First-principles data

AM05 predicts that Cu2O5Sr2 in Pbam (uniaxial [001] strain of -2%) has a DOS near EF (about ±0.4 eV) of 0.545 states/eV per atom.

HSE06+D3(BJ) gives O8Se3Te in Pm (uniaxial [010] strain of +2%) a calculated Eg^dir of 4.833 eV and a 50th-percentile optical transition energy of 8.097 eV.

SevenNet-l3i5 (machine-learned potential) gives KRuBi2O6 in R3 a volume of 15.9 Å³/atom.

HSE12s gives neptunium monosulfide in Fm-3m (+0.8% (001) biaxial strain) (remark: doubtful: the cells may be in different spin or electronic states, so their differences needn't come from the stated change) a DOS near EF (about ±0.2 eV) of 1.057 states/eV per atom, a spin polarization near the Fermi level of 63.26 %, a highest spin moment of any atom of 3.587 Bohr magnetons, a strain energy per atom of -25.41 meV atom⁻¹ and a ⟨σ∥⟩ (tension positive) of 0.187 GPa. Experimentally, unstrained NpS (Fm-3m) has an ordered moment of 0.9 μB (for Np).

N12 gives C6H6Br2N2O in P-1 (lattice parameters set to C6H6I2N2O values) a calculated Eg^dir of 2.819 eV.

PET-OMat-S (machine-learned potential) gives Ir2Pt in P-3m1 a volume of 14.9 Å³/atom.

MACE-MPA-0 (machine-learned potential) gives Cu4Ti5W in P4/mmm a formation energy from the elements of -0.06 eV per atom.

r2SCAN gives CuNiO3SeSr2 in P4/nmm a density ρ of 5.769 g/cm^3, a mean nearest-neighbour (NN) spacing of 2.199 Å, an a of 3.844 Å, a unit-cell edge length c of 16.54 Å and a ⟨d⟩ from the Ni site to its 5 NNs of 1.947 Å.

PBEsol predicts that B3CCo2Gd2 in P1 (6 GPa) has a DOS near EF (about ±0.2 eV) of 0.604 states/eV per atom, a spin polarization near the Fermi level of -4.74 % and a highest spin moment of any atom of 6.926 Bohr magnetons.

PBEsol gives Mn5W4 in P-3m1 a formation energy from the elements of 0.11 eV per atom.

r2SCAN+D3(BJ) predicts that cinnabar-type mercury(II) selenide has an electron effective mass of 0.60 m_e. Measurements on HgSe (zinc blende, F-43m) find an electron mass of 0.03 m_e.

PBEsol gives caesium uranate in Cmmm a transverse sound velocity vt of the polycrystalline aggregate of 1.966 km/s and a Debye temperature from elastic constants of 219.6 K.

r2SCAN gives Al5Pd3Ru3Sn in Cmm2 a DOS near EF (about ±0.4 eV) of 0.227 states/eV per atom.

MACE-MPA-0 (machine-learned potential) predicts that Mn2Sn2Yb in I4/mmm (remark: not the ground state) has a lowest ω_opt(Γ) (< 0 if imaginary) of 59.98 cm⁻¹.

MACE-MPA-0 (machine-learned potential) gives MgRhSc2 in P4/mmm a lowest ω_opt(Γ) (< 0 if imaginary) of 114.0 cm⁻¹.

PET-MAD-S 1.6 (machine-learned potential) predicts that BaFInTe2 in P4/mmm has a K0 of 48 GPa.